Simulation summary

| formula | symmetry | case | functional | remark | result | lab value |
|---|---|---|---|---|---|---|
| CsScBr4 | P-1 | - | HSE | - | average volume per atom 38.3 A^3/atom | - |
| Be4TeO7 | P63mc, hexagonal | temperature: 300 | r²SCAN | - | κ_L along c at 300 K (r2SCAN-BTE) 51.05 W/m-K | - |
| LuYO3 | P63/mmc | - | HSE | - | calculated electronic band gap 4.81 eV | - |
| Mg8GeSb | Pmmm, orthorhombic | - | vdW-DF-cx | - | calculated electronic band gap 0.00 eV | - |
| LiCuTe | I-4c2 | (001) surface | r²SCAN | - | VBM depth below vacuum 4.45 eV | - |
| ZrGe2O6 | P-31m, trigonal | - | r²SCAN | - | ε_elec from r2SCAN 4.28 | - |
| Mg2Ca | Fd-3m, cubic | - | GGA-PBEsol | - | magnetic moment 0.00 μ_B/atom | - |
| Cd2ZnBe7Te10 | C2 | - | r²SCAN+rVV10 | - | G 32 GPa; E-modulus 80 GPa | - |
| BaRu3O6 | Cmcm | - | r²SCAN | - | mass per unit volume 6.18 g cm⁻³; energy relative to competing phases 96 meV atom⁻¹; cohesive energy E_c 5.26 eV atom⁻¹ | - |
| InMg4 | I4/m, tetragonal | - | r²SCAN | - | logarithmic average phonon frequency ω_log in r2SCAN 13.6 meV; λ⟨ω²⟩ (r2SCAN) 124 meV² | - |
| ordered CdSe0.75S0.25 | P-43m, cubic | - | r²SCAN | - | mass per unit volume 5.34 g cm⁻³; energy relative to competing phases 5 meV atom⁻¹; cohesive energy E_c 2.62 eV atom⁻¹ | - |
| Sn2Ir2La | P4/nmm, tetragonal | - | r²SCAN | - | average volume per atom 21.9 A^3/atom | - |
| TaAg3Te4 | P-43m, cubic | temperature: 300, bands: hse06, carriers: holes, doping: 19 | r²SCAN's bands fitted to HSE06's (with spin-orbit coupling) | - | HSE06 band gap of the underlying bands, including spin–orbit coupling 1.75 eV | - |
| Ni6Zr7S14 | P3 | start: r²SCAN, carriers: electrons | G₀W₀@r²SCAN, with spin-orbit coupling where it matters, at 300 K | - | G0W0 electron density-of-states effective mass 4.41 m_e | - |
| CaZnPt2O6 | Cmmm | - | HSE | - | calculated direct gap E_g^dir 2.11 eV | - |
| Co4PrCaP4 | P4/mmm, tetragonal | - | r²SCAN | - | incompressibility 108 GPa | - |
| Tm3S4 | Cmmm, orthorhombic | - | r²SCAN+rVV10 | - | formation energy -2.40 eV atom⁻¹ | - |
| phosphoryl nitride (PON) | Cc, monoclinic | (010) surface plane | r²SCAN | - | VBM depth below vacuum 8.73 eV | - |
| DyBi2InO6 | R3 | - | a learned potential, on a structure that the potential relaxed and DFT didn't | - | volume after relaxation with a machine-learning interatomic potential instead of DFT 15.13 A^3/atom; formation energy from a machine-learning potential on its own relaxed structure without DFT relaxation -2.004 eV atom⁻¹; ΔE_MLIP vs. competing phases (MLIP-relaxed, not DFT-relaxed) 42 meV atom⁻¹ | - |
| BaCd2P2 | P-3m1 | temperature: 300 | Boltzmann equation in PET-MAD, on a structure that the potential relaxed and DFT didn't | - | wave-like tunneling fraction of κ_L at 300 K from the Boltzmann transport equation with a machine learning potential 1.12 %; MLIP-BTE ratio of four-phonon to total scattering for heat-conducting modes at T = 300 K 22.1 %; phonon mean free path at 50% cumulative lattice thermal conductivity at 300 K (BTE, machine-learning potential) 41.4 nm; lattice thermal conductivity along the a axis at 300 K from the Boltzmann transport equation with a machine learning interatomic potential 5.98 W/m-K; κ_ph,b (300 K, MLIP + BTE) 5.98 W/m-K; lattice thermal conductivity κ_L in the c direction at 300 K from the phonon BTE with a machine learning interatomic potential 4.90 W/m-K | - |
| GaBa3S4Cl | Pnma, orthorhombic | - | r²SCAN | - | average volume per atom 28.0 A^3/atom | volume = 27.44 Å³/atom (153 K, diffraction) |
| CdMg2Cl6 | C2/m, monoclinic | - | HSE06+D3 | - | calculated direct gap E_g^dir 5.90 eV; mass per unit volume 3.06 g cm⁻³; energy relative to competing phases 7 meV atom⁻¹ | - |
| Ge3P4 | P-43m, cubic | - | r²SCAN | - | average volume per atom 20.4 A^3/atom | - |
| Zr2Hf7Mg5N14 | C2/m, monoclinic | - | r²SCAN | - | photon-energy span of the optically clear window above the lowest-lying plasmon mode 0.00 eV; hyperbolic window width ΔE 0.00 eV; chroma in the L*a*b* color space 28; L* 34; CIE a* 20; b* component in CIE L*a*b* color space -19 | - |
| Ag2Ti2VO6(PO4) | Pna21 | - | r²SCAN+rVV10 | - | formation energy -2.40 eV atom⁻¹ | - |
| Li3BC2 | C2/m, monoclinic | - | r²SCAN, from the optical spectrum | - | plasma frequency of the Drude term 4.88 eV | - |
| ordered GeSe0.875S0.125 | P-1, triclinic | - | HSE06, with r²SCAN's spin-orbit correction | - | calculated photodiode band gap 1.39 eV | - |
| Ta2VO6 | P42/mnm | - | HSEsol | without LO-TO splitting | maximum zone-center phonon frequency (no LO-TO splitting) 880 cm⁻¹ | - |
| ordered Mg0.2Zn0.8S | Cmc21, orthorhombic | - | HSE | - | calculated electronic band gap 3.70 eV | - |
| rubidium auride (RbAu) | F-43m, cubic | - | r²SCAN+rVV10 | - | mass per unit volume 4.14 g cm⁻³; energy relative to competing phases 313 meV atom⁻¹; cohesive energy E_c 2.27 eV atom⁻¹ | RbAu (CsCl type, Pm-3m): density = 6.78 g/cm³ |
| Fe3Ta3O | Fd-3m, cubic | - | r²SCAN | - | formation energy -0.60 eV atom⁻¹ | - |
| SnBa2O2S2 | I4/mmm, tetragonal | - | r²SCAN+rVV10 | - | G 40 GPa; E-modulus 102 GPa | - |